| formula | symmetry | case | functional | average volume per atom [Å3/atom] | measured |
|---|---|---|---|---|---|
| BSiPN4 | R3 | - | optPBE-vdW | 12.0 | - |
| NaLi2SeCl | I4mm | - | PBEsol | 22.2 | - |
| Pd-In compound Pd2In3 | P-3m1 | +1.2% axial strain in the [0001] direction | BLYP | 22.9 | - |
| Ba-Au-Zn compound BaAu2Zn2 | I4/mmm | - | HSE06 | 23.4 | - |
| chalcopyrite AgGaS2 | I-42d | - | SCAN+rVV10 | 21.2 | volume 21.15 Å³/atom (diffraction) |
| PdNiGe | P4/nmm | -0.75% biaxial strain in the (110) plane | HSE06 | 13.3 | - |
| scandium nickel boride ScNi3B2 | P6/mmm | - | PET-OMat-S (machine-learned potential) | 10.5 | - |
| Sr-Y-Al compound SrYAl4 | F-43m | +0.5% (110) biaxial strain | OFR2 | 21.4 | - |
| As2SeSBr2 | Pm | - | r2SCAN+D3(BJ) | 26.1 | - |
| PbGa2S2Se2 | Cccm | - | optB88-vdW | 26.2 | - |
| Pt-Ag compound PtAg | P63/mmc | - | BLYP | 17.7 | - |
| ZrCuInAl | Pmmm | - | PET-MAD-S 1.6 (machine-learned potential) | 17.6 | - |